{"formula": "rhombohedral Cd₄CuAuLi₂", "sg": "R3m", "xc": "PBE", "formation energy from the elements [eV/atom]": -0.2}
{"formula": "cubic Co₃Mn", "sg": "Pm-3m", "xc": "LDA", "remark": "not the ground state; doubtful: it includes the strain energy of another functional's geometry", "formation energy from the elements [eV/atom]": 0.0}
{"formula": "Mg2PtGa", "sg": "F-43m", "xc": "LDA", "formation energy from the elements [eV/atom]": -0.5}
{"formula": "tetragonal Ti₂HfSn₃O₉", "sg": "P4mm", "xc": "RPBE", "remark": "doubtful: it includes the strain energy of another functional's geometry", "formation energy from the elements [eV/atom]": -2.2}
{"formula": "monoclinic SbB₅P₆", "sg": "Cm", "xc": "PBE+D3(BJ)", "remark": "doubtful: it includes the strain energy of another functional's geometry", "formation energy from the elements [eV/atom]": -0.1}
{"formula": "monoclinic TlNaSb₂Te₄", "sg": "C2/m", "xc": "PET-OMAD-S (machine-learned potential)", "formation energy from the elements [eV/atom]": -0.3}
{"formula": "hexagonal HfKAsCl₂", "sg": "P-6m2", "xc": "PET-OMat-S (machine-learned potential)", "formation energy from the elements [eV/atom]": -1.4}
{"formula": "tetragonal NiRu₂Fe₂", "sg": "I4mm", "xc": "PBEsol", "formation energy from the elements [eV/atom]": 0.1}
{"formula": "tetragonal ZnHgTe₂", "sg": "P-4m2", "xc": "r²SCAN+D3(BJ)", "remark": "doubtful: it includes the strain energy of another functional's geometry", "formation energy from the elements [eV/atom]": -0.4}
{"formula": "hexagonal Ni₃GeS₄O", "sg": "P-6m2", "xc": "PBEsol", "remark": "doubtful: it includes the strain energy of another functional's geometry", "formation energy from the elements [eV/atom]": -0.3}
{"formula": "monoclinic PtMoTe₄", "sg": "P2/m", "xc": "rev-vdW-DF2", "formation energy from the elements [eV/atom]": -0.1}
{"formula": "rhombohedral Sb₂Te₂S", "sg": "R3m", "xc": "MACE-MPA-0+D3(BJ) (machine-learned potential)", "formation energy from the elements [eV/atom]": -0.2}
{"formula": "hexagonal Co₃Ti₃Ge₂Si", "sg": "P-6", "xc": "MACE-MPA-0 (machine-learned potential)", "formation energy from the elements [eV/atom]": -0.7}
{"formula": "PtWSe4", "sg": "P3m1", "xc": "rev-vdW-DF2", "formation energy from the elements [eV/atom]": -0.3}
{"formula": "trigonal HgCd₂S₂Se", "sg": "P3m1", "xc": "PBEsol", "formation energy from the elements [eV/atom]": -0.4}
{"formula": "orthorhombic CoTi₂ZrSi₄", "sg": "Pmm2", "xc": "LDA", "formation energy from the elements [eV/atom]": -0.6}
{"formula": "BiGaSe2Te", "sg": "R3m", "xc": "MACE-MPA-0 (machine-learned potential)", "remark": "doubtful: it includes the strain energy of another functional's geometry", "formation energy from the elements [eV/atom]": -0.3}
{"formula": "cubic CdMoTa₂", "sg": "Fm-3m", "xc": "PBEsol", "formation energy from the elements [eV/atom]": 0.3}
{"formula": "monoclinic InSc₂N₃", "sg": "C2/m", "xc": "revPBE", "remark": "doubtful: it includes the strain energy of another functional's geometry", "formation energy from the elements [eV/atom]": -1.0}
{"formula": "tetragonal HfTiO₄ (hafnium titanate)", "sg": "I4₁/amd", "observed": "HfTiO4 (orthorhombic alpha-PbO2 type, disordered, Pbcn): formation enthalpy -2034 kJ/mol, or -3.513 eV/atom (powder, 298 K, oxide-melt solution calorimetry with tabulated oxide enthalpies)", "xc": "LDA", "formation energy from the elements [eV/atom]": -3.6}
{"formula": "orthorhombic FeAgF₃", "sg": "Pnma", "xc": "PBE+U", "formation energy from the elements [eV/atom]": -2.0}
{"formula": "tetragonal InSc₂YN₄", "sg": "I-4m2", "xc": "PBE", "remark": "doubtful: it includes the strain energy of another functional's geometry", "formation energy from the elements [eV/atom]": -1.3}
{"formula": "BiScSe2Te", "sg": "R3m", "xc": "PET-MAD-S 1.6+D3(BJ) (machine-learned potential)", "formation energy from the elements [eV/atom]": -1.0}
{"formula": "orthorhombic W₂TeO₉", "sg": "Imma", "case": "Imma order with 44% unlike pairs", "xc": "PBEsol", "remark": "doubtful: it includes the strain energy of another functional's geometry", "formation energy from the elements [eV/atom]": -1.8}